Ti3TaC2N2 (11-20) (No. 166), film thickness 7.6 Å
functional: SCAN+rVV10
remark: doubtful: it includes the strain energy of another functional's geometry
surface energy σ: 3.53 J m-2

TaVO5 (No. 62), substitutional Nb on the Ta site (Nb_Ta), on 1 of 4 sublattice sites
functional: DFT (r2SCAN)
cell parameter a: 11.91 angstrom
unit-cell edge length b: 5.560 angstrom
cell parameter along the c axis: 6.985 angstrom
average distance from the dopant site to its 6 nearest neighbors: 1.977 angstrom
ΔV_atom/V_atom: -0.004 %

Ir4Ni5 (No. 139)
functional: hybrid DFT (HSE06)
calculated Eg: 0.00 eV

Rh2AsSb (001) (No. 14), film thickness 5.8 Å
functional: hybrid DFT (HSE06)
remark: doubtful: it includes the strain energy of another functional's geometry
surface energy σ: 1.60 J m-2

La2AlSi (010) (No. 38), film thickness 9.0 Å
functional: PBEsol+SOC
surface energy σ: 1.19 J m-2

Cu2I3 (No. 9), substitutional Hg on the Cu site (Hg_Cu) (site 2 of 2), on 1 of 12 sublattice sites
functional: DFT (r2SCAN)
cell parameter a: 7.325 angstrom
unit-cell edge length b: 12.73 angstrom
cell parameter along the c axis: 7.243 angstrom
average distance from the dopant site to its 4 nearest neighbors: 2.827 angstrom
ΔV_atom/V_atom: 2.886 %

HfZr6In (No. 187)
functional: rSCAN
mean density of states in a window of roughly ±0.4 eV centred on EF: 0.908 states/eV per atom

Sc5PdNi4 (P4/mmm), neutral Ni vacancy (site 2 of 2), 40-atom cell
functional: DFT (r2SCAN)
mean outward relaxation of the nearest neighbours around the defect: -0.022 angstrom
maximum host-atom displacement: 0.085 angstrom

Zr4Sn2CN (P-3m1), (11-20) surface, 8.3 Å film
functional: DFT (r2SCAN)
average nearest-neighbor distance ⟨dNN⟩: 2.405 angstrom
film thickness measured between the outermost atomic centers: 6.753 angstrom
min. internuclear distance: 2.119 angstrom

UAu2Al2 (110) (No. 67), film thickness 4.3 Å
functional: hybrid DFT (HSE06)
remark: not the ground state
work function Φ: 4.10 eV

Ag4BiSb (No. 216), substitutional Ge on the Bi site (Ge_Bi), on 1 of 4 sublattice sites
functional: r2SCAN+SOC
mean density of states in a window of roughly ±0.4 eV centred on EF: 0.382 states/eV per atom

Y3Rh2AuIn3 (No. 157), neutral Rh vacancy (V_Rh), supercell of 27 atoms
functional: DFT (r2SCAN)
mean outward relaxation of the nearest neighbours around the defect: 0.041 angstrom
maximum host-atom displacement: 0.083 angstrom

CdZn3S2Te2 (No. 8)
functional: DFT (r2SCAN)
cell parameter a: 28.22 angstrom
unit-cell edge length b: 4.135 angstrom
cell parameter along the c axis: 7.204 angstrom

antimony triselenide, substitutional Bi on the Se site (Bi_Se) (site 1 of 2) in a sheet, on 1 of 18 sublattice sites
functional: DFT (PBEsol)
ΔE_sub: 1.28 eV

Rb2TcF6 (No. 164), neutral Rb vacancy (V_Rb), supercell of 27 atoms
functional: hybrid DFT (HSE06)
remark: doubtful: the average over energy may be far from the value at the Fermi level itself, and can even change the other way
mean density of states in a window of roughly ±0.4 eV centred on EF: 0.361 states/eV per atom

Fe4GaAl5 (110) (No. 123), film thickness 4.1 Å
functional: PBEsol+DMFT
largest paramagnetic-state d-shell local moment at long times: 1.671 Bohr magnetons
max. d-shell μ_inst: 2.249 Bohr magnetons
quasi-particle mass in units of the bare band mass: 3.940

Rh2Sb (100) (No. 62), film thickness 5.7 Å
functional: PET-OMat-S (machine-learned potential)
surface energy σ: 0.73 J m-2

KH2NiPO5 (Pmn21), (100) surface, 8.3 Å film
functional: HISS
magnetization M: 0.20 μB per atom

Y4SiAsS2 (No. 10), substitutional Ge on the Si site (Ge_Si), on 1 of 4 sublattice sites
functional: DFT (LDA)
remark: doubtful
mean density of states in a window of roughly ±0.4 eV centred on EF: 0.237 states/eV per atom

Hf4TiVN4 (No. 8)
functional: DFT (PBEsol)
mean density of states in a window of roughly ±0.4 eV centred on EF: 0.446 states/eV per atom
Hill shear modulus: 133.1 GPa
VRH Young's modulus: 333.1 GPa
max. Γ phonon freq. (computed cell): 659.6 cm⁻¹
enthalpy of mixing ΔH_mix from the C2/m end members Hf2TiN2 and Hf2VN2: 8.480 meV atom⁻¹
VRH Poisson's ratio: 0.251

Sr4Ga3Ge (No. 25), substitutional Ca on the Sr site (Ca_Sr) (next to 5 Ga and 2 Ge), on 1 of 16 sublattice sites
functional: r2SCAN+SOC
mean density of states in a window of roughly ±0.4 eV centred on EF: 0.592 states/eV per atom

CoPd2Ge8 (P-1)
functional: PET-OMat-S (machine-learned potential)
average volume per atom: 18.3 Å³ per atom

kingstonite (Rh3S4)
functional: DFT (PBEsol)
mean density of states in a window of roughly ±0.4 eV centred on EF: 0.277 states/eV per atom

wolframite-type GaTaO4 (P2/c), Na substituting for Ga, 1 in 4
functional: CAM-B3LYP
calculated maximum bandgap in the neighbourhood of the Fermi energy: 3.649 eV
calculated E_LUMO − E_HOMO: 2.463 eV
total magnetic moment per cell: 2 Bohr magnetons
largest atomic spin magnetic moment: 0.496 Bohr magnetons
experiment: undoped GaTaO4 (P2/c): band gap 4.61 eV (powder, diffuse reflectance)